Calculated properties

| crystal | symmetry | case | theory | remark | result | expt. |
|---|---|---|---|---|---|---|
| HgCdSeTe | I212121 | - | optPBE-vdW | - | E_form -0.29 eV atom⁻¹ | - |
| cubic monocalcium silicate perovskite | - | +3% biaxial strain in the (110) plane | LDA | - | E_strained − E_unstrained 25.93 meV/atom; average in-plane stress (σxx + σyy)/2 (tensile > 0) 15.17 GPa | - |
| Zr2TaC2N | I4/mmm, #139 | - | MACE-MPA-0 (machine-learned potential) | without LO-TO splitting | maximum zone-center phonon frequency (no LO-TO splitting) 574 cm-1 | - |
| Ca2MgPd2 | C2/m, #12 | - | SOGGA | - | volume 22.0 Å^3/atom | - |
| cubic BaSnO3 | Pm-3m | - | LDA | - | volume 13.9 Å^3/atom | volume = 13.87 Å³/atom (diffraction) |
| Y3Cu2Ag | P4/mmm, #123 | on the lattice of Y3Au2Ag | r2SCAN | - | average DOS within approximately ±0.2 eV of the Fermi level 0.588 states/eV per atom; isotropically averaged Drude plasma energy 4.694 eV; unscreened plasma energy in the basal plane 4.826 eV; intraband plasma energy for polarisation parallel to the c axis 4.421 eV; directionally averaged resistivity–mean free path product 13.17 10⁻¹⁶ Ω m²; ρ0λ within the basal plane 12.19 10⁻¹⁶ Ω m² | - |
| Pd3PtNi4Ge2Si2 | I4mm, #107 | - | PBEsol | - | volume 12.9 Å^3/atom | - |
| BaCu2Sn2 | C2/m, #12 | - | PET-MAD-S 1.6 (machine-learned potential) | - | compression modulus 42 GPa | - |
| gupeiite (triiron silicide) | - | -1.6% uniaxial strain along [001] | LDA | - | volume 10.2 Å^3/atom | unstrained Fe3Si (Fm-3m): volume = 11.34 Å³/atom (diffraction) |
| IrPt2Ag | Pmmm, #47 | - | MN15-L | - | calculated band gap 0.00 eV | - |
| ordered HfSnSe0.5S0.5 | P4mm, #99 | - | N12 | - | GH 37.69 GPa; Young's modulus E in the Hill approximation 101.7 GPa; elastic modulus C11 173.3 GPa; elastic modulus C12 95.63 GPa; elastic modulus C13 58.20 GPa; elastic modulus C33 244.8 GPa | - |
| FeCo2PdN | P4/mmm, #123 | +3.38% shear strain between [110] and [001] | HSE06 | - | magnetic moment per atom 1.42 μB per atom | - |
| V3PdAu | Fmm2 | - | SevenNet-0 (machine-learned potential) | - | volume 14.2 Å^3/atom | - |
| LaLuCu2O2S2 | P4mm, #99 | - | r2SCAN | - | lowest zone-center optical phonon frequency (negative if imaginary) 45.85 cm-1; ε∞ (isotropic average) 6.747; n_avg (long-wavelength limit, mean over directions) 2.597 | - |
| CaScSe2 | P4/mmm, #123 | - | r2SCAN | without LO-TO splitting | maximum zone-center phonon frequency (no LO-TO splitting) 261 cm-1 | - |
| Zr2As | I4/mmm, #139 | on the lattice of Ti2As | r2SCAN | - | lowest zone-center optical phonon frequency (negative if imaginary) 121.8 cm-1 | - |
| NbGa | Cmcm, #63 | - | PBEsol+DMFT | - | long-time d-shell moment in the paramagnet (maximum over sites) 0.000 μB; maximum short-time (τ = 0) d-shell moment 1.734 μB; QP mass enhancement 1.111 | - |
| CaIn2S3O | Cm, #8 | - | SevenNet-0 (machine-learned potential) | - | E_form -1.19 eV atom⁻¹ | - |
| Ga2Al2N3P | P3m1 | +1.6% uniaxial strain along [1-100] | AM05 | - | average DOS within approximately ±0.2 eV of the Fermi level 0.064 states/eV per atom | - |
| Li2Te (dilithium telluride) | P63/mmc, #194 | - | r2SCAN | - | mass density 3.395 g cm⁻³; average nearest-neighbor distance 2.606 Å; a 4.456 Å; c lattice constant 8.049 Å; average of the 8 shortest interatomic distances from the Li site 2.852 Å | Li2Te (fluorite, Fm-3m): density = 3.39 g/cm³ (X-ray) |
| Ta2MoCu6Al3 | Cmmm, #65 | - | PBEsol | - | average DOS within approximately ±0.4 eV of the Fermi level 0.412 states/eV per atom; GH 82.37 GPa; Young's modulus E in the Hill approximation 213.3 GPa; ω_max(Γ) of the simulation cell 357.6 cm-1; TaCu2Al–MoCu2Al mixing energy (P4/mmm endmembers as reference) -21.15 meV/atom; Voigt-Reuss-Hill Poisson ratio ν_VRH 0.295 | - |
| CaTl2SiSe4 | I-42m, #121 | - | r2SCAN | - | conduction-band effective mass 0.46 m_e | - |
| Ti3Cu4Ga2 | P-62m | - | PBEsol | - | electron-phonon resistivity at 300 K 49.3 μΩ cm | - |
| HfNi2Si2 | I4/mmm, #139 | -2% uniaxial strain along [001] | r2SCAN | - | phonon-limited basal-plane resistivity at 300 K 15.48 μΩ cm; phonon resistivity ρph parallel to c at T = 300 K 8.671 μΩ cm; λep 0.322; 300 K electron mean free path 8.520 nm | - |